DFT results

| compound | space group | case | theory | remark | result | experiment |
|---|---|---|---|---|---|---|
| PbGeCSi | R3m | - | PET-OMat-S (machine-learned potential) | - | bulk modulus B 71 GPa | - |
| monoclinic Al5InAs6 | Cm, monoclinic | (010) surface, film thickness 6.1 Å | HSE | - | calculated VBM–CBM gap 0.85 eV | - |
| rhombohedral GeBi2Te4 | R3m, rhombohedral | 2D sheet, thickness 1 layer | rev-vdW-DF2 | doubtful | IP 5.49 eV | - |
| trigonal Ti2S2Se | P-3m1, trigonal | 2D sheet, thickness 1 layer | GGA-PBEsol | doubtful | DOS within ~0.2 eV of E_F 0.678 states/eV per atom | - |
| δ′-dititanium nitride | I41/amd, tetragonal | (001) surface, film thickness 13.2 Å | GGA-PBE | - | DOS within ~0.2 eV of E_F 0.577 states/eV per atom | - |
| Sr3As4 | Fdd2 | (010) surface, 13.3 Å film | SCAN | doubtful: it includes the strain energy of another functional's geometry | surface energy per unit area 0.56 J m-2 | - |
| lead sulfide | - | film with its surfaces parallel to the (001) planes, ca. 12 Å thick, outermost lead exchanged for cadmium | rVV10 | - | IP 5.07 eV | - |
| 2H-MoSSe | P63mc | - | rev-vdW-DF2 | - | calculated maximum bandgap in the neighbourhood of the Fermi energy 0.785 eV; calculated highest occupied to lowest unoccupied eigenvalue gap 0.785 eV | MoSSe (P3m1): optical gap 1.78 eV (film, 1 layer, 0 K, photoluminescence of the neutral exciton) |
| monoclinic Ge2Sb2Se3S2 | Cm, monoclinic | - | HSE | doubtful: it includes the strain energy of another functional's geometry | alloy formation enthalpy from the Cm parent compounds Ge2Sb2Se5 and Ge2Sb2S5 6.152 meV/atom | - |
| tetragonal CdZn2Te3 | I-4m2, tetragonal | (100) surface, film thickness 8.8 Å | MACE-MPA-0 (machine-learned potential) | - | surface energy per unit area 0.17 J m-2 | - |
| hexagonal ReB2 | P63/mmc | Se substituting for B, 1 in 16 | GGA-PBE | - | substitutional energy 5.15 eV | - |
| orthorhombic InBAlAs3 | Imm2, orthorhombic | - | DFT-LDA | - | calculated minimum direct band gap 0.187 eV | - |
| CrB-type vanadium monoboride | - | (001) surface, film thickness 5.9 Å | DFT-LDA | - | workfunction 4.34 eV | - |
| cubic Cs3KCl4 | Im-3m, cubic | - | r²SCAN | - | electron effective mass m* 0.46 m₀ | - |
| monoclinic PbCdI4 | P2/m, monoclinic | 2D sheet, thickness 1 layer | MS2 | doubtful: it includes the strain energy of another functional's geometry | formation energy from the elements -0.69 eV/atom | - |
| cubic magnesium germanide | - | neutral vacancy on the magnesium sublattice (V(Mg)), Mg-rich limit, 24-atom supercell | AM05 | doubtful: it includes the strain energy of another functional's geometry | formation energy E_f 1.69 eV | - |
| hexagonal cesium lithium sulfate | P63, hexagonal | neutral vacancy on the sulfur sublattice (V(S)), 28-atom host supercell | r2SCAN+D3(BJ) | - | calculated maximum bandgap in the neighbourhood of the Fermi energy 2.153 eV; calculated highest occupied to lowest unoccupied eigenvalue gap 2.003 eV | - |
| rhombohedral ScAlN2 | R3m, rhombohedral | neutral vacancy on the aluminum sublattice (V(Al)), 28-atom host supercell | DFT-LDA | - | average nearest-neighbor outward relaxation at the defect site 0.393 Å; greatest distance moved by any host atom 0.464 Å | - |
| tetragonal iron | I4/mmm, tetragonal | substitutional platinum (Pt(Fe)), substitution level 1/32 | GGA-PBE | - | DOS within ~0.4 eV of E_F 1.306 states/eV per atom; spin polarisation near the Fermi level 2.12 %; total magnetization of the cell 2.297 μ_B; maximum local spin moment 1.815 μ_B | - |
| MgHg2 | - | film with its surfaces parallel to the (001) planes, film thickness ~14 Å, plane indexed on the ordered lattice, Ag replacing the outermost Hg atoms | vdW-DF-C09 | - | calculated VBM–CBM gap 0.00 eV | - |
| Si4GeC3 | P-43m | N substituting for C, 16.7% N | revTPSS | - | DOS within ~0.4 eV of E_F 0.076 states/eV per atom | - |
| cubic V6CoNi | Pm-3, cubic | - | revPBE | - | calculated VBM–CBM gap 0.00 eV | - |
| hexagonal Mg5In | P-62m, hexagonal | (10-10) surface, film thickness 19.2 Å | GGA-PBE | - | surface energy per unit area 0.72 J m-2 | - |
| tetragonal BeZnO2 | I-42d, tetragonal | (110) surface, film thickness 7.5 Å | GGA-PBEsol | - | surface energy per unit area 1.25 J m-2 | - |